When the (010) surface plane of Ag3O4 in P21/c (13.9-Å-thick slab) is calculated with PBE, the E_vac − EF is 6.16 eV. We ran PBE+D3 on a (110) film of Ca (about 14 Å thick) and found that its E_vac − EF is 2.59 eV. We ran LDA on the (101) surface plane of CsMn2P2 in I4/mmm (3.7-Å-thick slab) and found that its E_vac − EF is 4.16 eV. We ran r2SCAN on the (001) surface plane of fcc La (20.6-Å-thick slab) and found that its E_vac − EF is 2.71 eV. When La (P63/mmc) is measured, the work function is 3.5 eV (photoelectric measurement). We ran PBEsol on the (11-20) surface plane of ZrTiN2 in P-6m2 (6.1-Å-thick slab) and found that its E_vac − EF is 3.58 eV. We ran PBEsol on the (110) surface of V2RuFe in P4/mmm (4.1 Å film) (remark: doubtful) and found that its E_vac − EF is 4.65 eV. When the (11-20) surface of TiWC2 in R-3m (9.1 Å film) is calculated with revPBE, the E_vac − EF is 4.06 eV. We ran r²SCAN+rVV10 on a two-dimensional crystal of HfTaTe4 in P2/m (1 layer thick) and found that its E_vac − EF is 4.56 eV. When the (010) surface of HfTaSi in Amm2 (5.3 Å film) is calculated with PBE, the E_vac − EF is 3.90 eV. When the (001) surface of ZrTi4N5 in I4/m (4.3 Å film) is calculated with PW91, the E_vac − EF is 2.18 eV. When Bi replacing Mo (BiMo) in a sheet of MoTe2 (Bi doping level: 12.5%) is calculated with PBEsol, the E_vac − EF is 4.71 eV. We ran r2SCAN on a sheet of CuSnO2 in P4mm (3 layers) (remark: doubtful) and found that its E_vac − EF is 5.08 eV.